formula, symmetry, system, theory, remark, result, observed
(10-11) rhombohedral GaAlO3 surface, R-3, 16.1 Å film, optB88-vdW, -, E_vac − E_CBM 4.52 eV, -
D019 Ni3Sn, -, -, RPBE, doubtful, electronic density of states near the Fermi level (within about 0.2 eV) 0.572 states/eV per atom, -
(010) orthorhombic ordered Mg0.5Zn0.5O surface, Pmc2_1, 5.6 Å film, optB86b-vdW, doubtful: it includes the strain energy of another functional's geometry, γ_surf 1.44 J/m², -
tetragonal Ga4Ta3NbO16, I-42m, -, MACE-MPA-0 (machine-learned potential), -, average volume per atom 12.6 Å^3/atom, -
Cd2SeS, P-4m2, "neutral S-on-Se antisite (site 1 of 2), 24-atom cell, from the pure elements", DFT (PBEsol), doubtful, formation energy E_f -0.12 eV, -
CrNb2CN2, Imm2, -, DFT (LDA), -, magnetic moment 0.34 μB/atom, -
orthorhombic Ca2GaSb, Amm2, -, PET-OMAD-S (machine-learned potential), without LO-TO splitting, maximum zone-center phonon frequency (no LO-TO splitting) 189 cm^-1, -
trigonal Pb3S2Se, P-3m1, -, PET-MAD-S 1.6 (machine-learned potential), -, E_form -0.70 eV/atom, -
(11-20) rhombohedral Al5P3N2 surface, R3m, 5.4 Å film, hybrid DFT (HSE06), -, E_vac − E_CBM 4.38 eV, -
SiP, C2/m, -, rVV10, -, average volume per atom 20.9 Å^3/atom, "SiP (Cmc21): volume = 20.64 Å³/atom (293 K, diffraction)"
monoclinic Ga4YInAl4N10, Pm, -, DFT (PBEsol), -, mixing enthalpy with respect to R3m Ga2InAl2N5 and R3m Ga2YAl2N5 -16.85 meV/atom, -
HfZr2N3, Pmmn, "(010) surface, 4.6 Å film", DFT (PBE), -, γ_surf 1.44 J/m², -